Simulation summary

According to PBE+D3(BJ), the Ba-Ca-Bi compound Ba3Ca2Bi3 (P-4m2, no. 115) has an energy of formation of -0.64 eV/atom.

According to MACE-MPA-0 (machine-learned potential), the Hf-Ag compound Hf2Ag (I4/mmm, no. 139) (at 1.5 GPa) has a volume of 20.3 Å³/atom.

At the PBE+D3 level, Sb3AsSe3 (R3m, no. 160) (+2.4% uniaxial strain along [1-100], other dimensions held) (remark: doubtful) shows a hole mass (harmonic mean over directions) of 0.766 m_e.

According to GLLB-SC, indium aluminum phosphide (InAl2P3) (Cmc2_1, no. 36) (remark: doubtful) has a mean electron mass of 0.36 m_e.

According to MACE-MPA-0 (machine-learned potential), Mg3GaAlO6 (R3m) (+1% uniaxial strain along [0001]) has an energy relative to the unstrained cell of 0.744 meV/atom and a uniaxial stress, positive in tension of 2.119 GPa.

At the HSE06 level, a sheet of Cd2ZnCl6 (+2.4% biaxial strain in its plane) shows a theoretical smallest direct gap of 5.754 eV.

Measurements on unstrained MnAu2 (CaC2 type, I4/mmm) find an ordered moment of 3 μB (for Mn). At the optB86b-vdW level, the Mn-Au compound MnAu2 (I4/mmm, no. 139) (+1.6% biaxial strain in the (001) plane) shows a density of states within about 0.2 eV of the Fermi level of 0.348 states/eV per atom, a mean Fermi velocity of 7.513 10⁵ m/s, a spin polarisation near the Fermi level of -9.17 %, a largest spin moment on one atom of 3.797 μB, an energy relative to the unstrained cell of 3.310 meV/atom and a mean in-plane stress, positive in tension of 1.980 GPa.

According to SevenNet-l3i5 (machine-learned potential), magnesium zinc selenide (MgZn2Se3) (P3m1, no. 156) has a bulk modulus of 50 GPa.

At the r²SCAN level, an isolated sheet of Si3C5 (remark: doubtful) shows an ionization energy of 4.98 eV.

According to PBE, Ge2Sn (P3m1, no. 156) (-1.5% biaxial strain in the (0001) plane) has a volume of 27.3 Å³/atom.

According to PBEsol, lithium aluminum oxide (LiAlO2) (P4_12_12, no. 92) (+1.6% biaxial strain in the (001) plane) has a mean electron mass of 0.47 m_e.

Measurements on InGa3N4 (alloy, P63mc) find a band gap of 2.55 eV (film, 105 nm, 295 K, optical transmission). According to PBE0@PBE, indium gallium nitride (InGa3N4) (P6_3mc, no. 186) (+3.38% shear strain between [1-100] and [0001]) has a theoretical smallest direct gap of 2.882 eV.